crystal	symmetry	system	functional	result	measured
PbZnPF	P4/nmm	(100) surface, 4.0 Å film	GLLB-SC	calculated band gap 2.54 eV	-
NbCu	P6_3/mmc	-	DFT-PBEsol	lattice constant a 3.975 Å; lattice constant c 4.661 Å; density 8.149 g/cm³; mean distance to the nearest neighbour 2.452 Å; shortest distance between two atoms 2.330 Å	-
rutile titanium dioxide (001)	P4_2/mnm	film thickness 5.9 Å	PBE+U	calculated band gap 3.01 eV	bulk TiO2 (rutile, P42/mnm): band gap = 3.05 eV
platinum diarsenide	-	(001) film, approximately 11 Å thick, with Sb on the outermost As sites	DFT (LDA)	calculated band gap 0.00 eV	-